LaSn3NbW3O16 (P1)
functional: r2SCAN
computed band gap: 2.89 eV

V2O5 (vanadium pentoxide) (P4/n)
functional: r²SCAN+U
computed band gap: 1.63 eV
lab value: V2O5 (Pmmn): band gap 2.1 eV

2H-LiNbSe2 (P6_3/mmc)
functional: HSE06
computed band gap: 1.01 eV

Ag3Sn5P6 (I-43m)
functional: r²SCAN+rVV10
computed band gap: 0.76 eV

BaCu2SnSe4 (Ama2)
functional: HSE06
computed band gap: 1.57 eV
lab value: band gap 1.72 eV (powder)

Lu2W2O9 (Cmce)
functional: r²SCANh
computed band gap: 4.68 eV

Nb4ReN2 (I4/mmm)
functional: r2SCAN
computed band gap: 0.00 eV

Cd3InAsSe2S (Pmm2)
functional: DD-r²SCANH with spin-orbit coupling
computed band gap: 1.30 eV

NaAl(CN2)2 (C2/m)
functional: B3LYP
computed band gap: 5.26 eV

InSn2As2 (R-3m)
functional: vdW-DF3-opt2
computed band gap: 0.00 eV

MgS (magnesium sulfide) (F-43m)
functional: HSE06
computed band gap: 4.53 eV

Os2N (P6_3/mmc)
functional: r2SCAN
computed band gap: 0.00 eV

Zn2Mo3O8 (P6_3mc)
functional: HSE06
computed band gap: 2.93 eV
lab value: band gap 1.75 eV (polar hexagonal A2Mo3O8 (kamiokite type), single crystal, optical transmittance)

Rb6Mn2ZrO2F10 (I4/mmm)
functional: r²SCAN+U+rVV10
computed band gap: 3.50 eV

LuScAl2O6 (P2_1/m)
functional: HSE06
computed band gap: 6.77 eV

Ti2NbO6 (C2/m)
functional: r²SCAN+U
computed band gap: 0.00 eV

BaCaTaN3 (P2_1)
functional: HSE06
computed band gap: 3.51 eV

SbAsSe3 (R3m)
functional: HSE06
computed band gap: 0.66 eV

Sr4GeSiB4O14 (P-4)
functional: G0W0 with spin-orbit coupling
computed band gap: 7.63 eV

Tl2Sb2O(PO4)2 (P2_12_12)
functional: G0W0 with spin-orbit coupling
computed band gap: 4.84 eV

RaHfSe3 (C2/m)
functional: HSE06
computed band gap: 0.57 eV

HgZn3 (Pm-3m)
functional: r2SCAN
computed band gap: 0.00 eV

KNa2PO4 (Pna2_1)
functional: r2SCAN
computed band gap: 5.15 eV

PbCuCrS3 (Cmcm)
functional: HSE06
computed band gap: 0.79 eV

SrAl2C2 (P-3m1)
functional: HSE06
computed band gap: 1.12 eV

Cu2Hg3Ga2S2Cl6 (P-1)
functional: DD-r²SCANH with spin-orbit coupling
computed band gap: 3.23 eV

LiAl2VN4 (Pmn2_1)
functional: HSE06
computed band gap: 3.84 eV

MoBSe (P-3m1)
functional: r2SCAN
computed band gap: 0.00 eV

Fe6GaTe6 (Fmmm)
functional: r2SCAN
computed band gap: 0.00 eV

ThMn3CoP12 (R-3)
functional: r2SCAN
computed band gap: 0.00 eV

Ni3Ga4 (Ia-3d)
functional: r2SCAN
computed band gap: 0.00 eV

NaInSe2 (R-3m)
functional: HSE06
computed band gap: 1.84 eV